Computed values

crystal; space group; case; expt.; method; remark; calculated direct gap E_g,dir [eV]
WSSe; Imm2, orthorhombic; -; WSSe (alloy, P63/mmc): optical gap 1.77 eV (1 layer, micro-photoluminescence peak); revTPSS; -; 1.385
HfTiS2Se2; Pm; sheet, 2 layers; -; r2SCAN+rVV10; doubtful: the gap is so narrow that the bands may be crossed or inverted; 0.143
Sc5InN6; Cmmm; (010) surface, 13.7 Å film; -; PBE; -; 0.366
Ge2Sc2Se5; P-3m1, trigonal; two-dimensional crystal, 2L; -; HSE06; -; 1.272
wurtzite AlSb(11-20) slab; P63mc, hexagonal; slab thickness = 6.5 Å; bulk AlSb (F-43m): smallest direct gap 2.3 eV (300 K); HSE06@PBE; -; 1.571
antifluorite Na2Se(110) slab; Fm-3m, cubic; slab thickness = 4.8 Å; -; PBE; -; 2.145
InGaAlSb3; Cm; (010) surface, 19.9 Å film; -; PBEsol; -; 0.530
rocksalt RbF(001) slab; Fm-3m, cubic; slab thickness = 23.0 Å; bulk RbF (rock salt, Fm-3m): band gap 10.3 eV (mostly low-temperature values); LDA (VWN); -; 5.007
BN; P-6m2, hexagonal; two-dimensional crystal, 2L; BN (hexagonal (h-BN), P63/mmc): smallest direct gap 6.45 eV (film, doped, 300 K, photocurrent excitation spectroscopy); r2SCAN+rVV10; -; 5.240
zincblende AlAs; -; -; smallest direct gap 3.13 eV (Gamma-Gamma); BLYP; -; 1.787
ZrPtSn; F-43m, cubic; -; -; HSE06; -; 2.163
zincblende GaP(110) slab; -; slab thickness = 9.7 Å; bulk GaP (F-43m): smallest direct gap 2.9 eV (0 K); HSE06@PBE; -; 2.386